Calculated properties

AsCd2Cl2 (space group P21/c) | HSE06 | calculated bandgap: 1.91 eV
GePb3Te4 (space group P4/mmm) | HSE06 | calculated bandgap: 0.92 eV
O12TeY6 (space group R-3) | HSE06 | calculated bandgap: 4.76 eV
Ag2CdGeS2Te2 (space group C2) | HSE06 | calculated bandgap: 1.04 eV
Bi8Ga16S31W (space group P1) | r2SCANh | calculated bandgap: 1.41 eV
Gd2C (space group R-3m) | optB86b-vdW | calculated bandgap: 0.00 eV
Cd2P2Se6 (space group C2/m) | HSE06 | calculated bandgap: 2.06 eV; vs experiment: Cd2P2Se6 (rhombohedral, R-3): band gap 2.28 eV
Ge2SSe (space group Pmc21) | HSE06+D3 | calculated bandgap: 1.60 eV; vs experiment: Ge2SSe (alloy, Pnma): band gap 1.38 eV (polarised absorption and photoreflectance)
Bi2SrTe4 (space group R-3m) | HSE06 | calculated bandgap: 1.26 eV
Mg8O32Sc15V (space group R-3m) | PBE0 | calculated bandgap: 3.96 eV
AlNdO4Sr (space group I4mm) | HSE06 (remark: 4f levels left out) | calculated bandgap: 4.72 eV
wurtzite zinc monosulfide (space group P63mc) | DD-r2SCANH with spin-orbit coupling | calculated bandgap: 4.00 eV; vs experiment: band gap 3.91 eV (2H, 2 K, gap at Gamma)
Au8Sn3 (space group R-3c) | r²SCAN | calculated bandgap: 0.00 eV
Cd2Se3TeZn2 (space group C2) | HSE06+D3 | calculated bandgap: 1.85 eV
LiMgSn (space group F-43m) | r²SCAN | calculated bandgap: 0.00 eV
Ni2O8Te3 (space group C2/c) | r2SCAN+U | calculated bandgap: 3.49 eV
Li16Fe8B7CO32 (space group C2) | HSE06 | calculated bandgap: 1.52 eV
GeKNaO3 (space group Pna21) | HSE06 | calculated bandgap: 4.97 eV
F2O2Sr2 (space group C2/m) | HSE06 | calculated bandgap: 5.04 eV
AsBHg3O7 (space group Pna21) | DD-r2SCANH with spin-orbit coupling | calculated bandgap: 3.00 eV
BeGe2N4Zn (space group Pc) | HSE06 | calculated bandgap: 4.04 eV
O28Ta7VZn8 (space group Cm), non-spin-polarized | r2SCANh | calculated bandgap: 4.08 eV
YPtSb (space group F-43m) | r2SCANh | calculated bandgap: 0.92 eV; vs experiment: band gap 0.16 eV (high-temperature resistivity)
O8Sr6Zr (space group Fm-3m) | r2SCAN0 | calculated bandgap: 6.33 eV